formula & space group & case & theory & remark & result & experimental value \\
\hline
Co4Al3Ge & P4/mmm & -1% biaxial strain in the (001) plane & MACE-MPA-0 (machine-learned potential) & without LO-TO splitting & highest-frequency Γ mode without LO–TO splitting 377 cm^-1 & - \\
Ba$_{2}$ScAsS$_{2}$O$_{4}$ & I4/mmm & - & SCAN & doubtful: it includes the strain energy of another functional's geometry & energy relative to the composition-weighted average of Ba$_{2}$ScAsO$_{6}$ and Ba$_{2}$ScAsS$_{6}$ in their Fm$\bar{3}$m forms 262.7 meV atom⁻¹ & - \\
ScNi & R$\bar{3}$m & - & PBEsol & - & cell parameter a 4.418 Å; lattice parameter c 5.409 Å; ρ 5.648 g/cm³; average distance from each atom to its closest neighbor 2.704 Å; average distance from Ni to its 8 nearest neighbors 2.705 Å & - \\
AuAlSe$_{2}$ & I$\bar{4}$2d & - & TASK & - & hole effective mass m$_{h}$* harmonically averaged over directions 0.490 m_e & - \\
InPOTeSe$_{2}$ & P1 & - & HSE06 & - & calculated lowest direct bandgap 2.573 eV; hole effective mass m$_{h}$* harmonically averaged over directions 1.175 m_e; polycrystalline shear modulus in the Voigt-Reuss-Hill approximation 10.58 GPa; VRH Young's modulus 25.87 GPa; ν$_{H}$ 0.222; polycrystalline P-wave velocity 2.626 km/s & - \\
K$_{3}$Li$_{2}$I$_{5}$ & Imm2 & - & HSE06 & - & calculated lowest direct bandgap 4.772 eV & - \\
C16 Zr$_{2}$Ni & - & +1.5% uniaxial strain along [110] & EAM (force field) & - & E(ε) − E(0) 1.603 meV atom⁻¹; uniaxial normal stress (compression negative) 1.899 GPa & - \\
LuWO4 & Cmmm & - & PBEsol+U & - & volume 12.5 Å³ per atom & - \\
Hf$_{2}$W$_{3}$VC$_{6}$ & P3m1 & - & HSE06 & - & calculated bandgap energy 0.00 eV & - \\
SrRh$_{2}$Zn & R$\bar{3}$m & - & r2SCAN & - & resistivity ρ at 300 K 41.7 μΩ-cm & - \\
kesterite copper zinc germanium sulfide & - & +3% biaxial strain in the (100) plane, other dimensions held & optB88-vdW+U & - & calculated lowest direct bandgap 1.052 eV & unstrained Cu2ZnGeS4 (kesterite, I-4): band gap 1.85 eV (direct) \\
In$_{2}$B$_{2}$P$_{3}$Sb & R3m & - & HSE06 & doubtful & calculated lowest direct bandgap 0.359 eV & - \\
Ta4SnC2P & P-6m2 & - & r2SCAN & - & ρ 12.77 g/cm³; average distance from each atom to its closest neighbor 2.339 Å; cell parameter a 3.273 Å; lattice parameter c 12.58 Å; average distance from the Sn site to its 12 nearest neighbors 3.124 Å & - \\
Mg$_{2}$SnGeN$_{4}$ & Pc & - & rev-vdW-DF2 & - & hole effective mass m$_{h}$* harmonically averaged over directions 0.515 m_e & - \\
CaMn$_{2}$O$_{5}$ & Pmmn & - & PBEsol+DMFT & - & maximum long-time d-shell magnetic moment in the paramagnetic phase 2.847 μB; largest unscreened (instantaneous) d-shell local moment 3.070 μB & - \\
BaMg$_{2}$SeS$_{2}$ & Immm & - & HSE06 & - & average distance from Se to its 2 nearest neighbors 2.605 Å & - \\
Rb2Zn2OSe2 & C2/m & - & PBEsol & - & volume 23.4 Å³ per atom & - \\
half-Heusler LiCdSb & - & - & r2SCAN+D3(BJ) & - & formation energy from the elements -0.47 eV per atom & - \\
B$_{3}$N$_{2}$P & C222 & - & LC-ωPBE & - & calculated bandgap energy 7.51 eV & - \\
AgCu$_{2}$Al$_{4}$ & I4/mmm & - & MACE-MPA-0 (machine-learned potential) & - & polycrystalline shear modulus in the Voigt-Reuss-Hill approximation 14.61 GPa; VRH Young's modulus 41.54 GPa; c$_{11}$ 88.73 GPa; c$_{12}$ 87.94 GPa; c$_{13}$ 81.34 GPa; c$_{33}$ 126.4 GPa & - \\
GeBiF5 & C2/c & on the lattice of SnBiF5 & PBEsol & - & calculated bandgap energy 2.84 eV & - \\
Ag$_{2}$LaInSi & I4mm & - & PET-OMat-S (machine-learned potential) & - & polycrystalline shear modulus in the Voigt-Reuss-Hill approximation 33.39 GPa; VRH Young's modulus 86.99 GPa; c$_{11}$ 111.3 GPa; c$_{12}$ 51.36 GPa; c$_{13}$ 60.81 GPa; c$_{33}$ 93.49 GPa & - \\
Rb$_{2}$NaTcO$_{4}$ & I$\bar{4}$ & - & PBEsol & without LO-TO splitting & highest-frequency Γ mode without LO–TO splitting 797 cm^-1 & - \\
Zn3CdO2S2 & C2 & +1% biaxial strain in the (001) plane & PBEsol & - & calculated bandgap energy 0.82 eV & - \\
Hf$_{4}$GaSi & I422 & - & PBEsol & - & c$_{33}$ 245.7 GPa; c$_{44}$ 104.2 GPa; ν$_{H}$ 0.246; polycrystalline P-wave velocity 4.539 km/s; aggregate shear-wave velocity V$_{S}$ 2.635 km/s; elastic Debye temperature θ$_{D}$ 328.2 K & - \\
cadmium diarsenide & I4$_{1}$22 & -3% biaxial strain in the (001) plane & PBEsol & without LO-TO splitting & highest-frequency Γ mode without LO–TO splitting 256 cm^-1 & - \\
MgSc$_{2}$SnO$_{6}$ & R3 & - & DD-r2SCANH & - & calculated bandgap energy 6.75 eV & - \\
Pb$_{3}$CdSe$_{3}$Te & R3m & - & optB88-vdW & - & calculated bandgap energy 0.72 eV & - \\
Sb2S2Se & R-3m & - & HSE06+D3 & - & calculated lowest direct bandgap 1.023 eV & Sb2S2Se (alloy, Pnma): band gap 1.42 eV (film, optical transmission) \\
Al$_{3}$AsSb$_{2}$ & P3m1 & - & r2SCAN0 & - & calculated lowest direct bandgap 1.893 eV & - \\
HgSn & Pm$\bar{3}$m & - & LDA & without LO-TO splitting & highest-frequency Γ mode without LO–TO splitting 76 cm^-1 & - \\
ScSbNi$_{2}$O$_{6}$ & R3 & -1% biaxial strain in the (11-20) plane & SevenNet-l3i5 (machine-learned potential) & not the ground state & E(ε) − E(0) 1.855 meV atom⁻¹; average in-plane stress (tensile positive) -2.675 GPa & - \\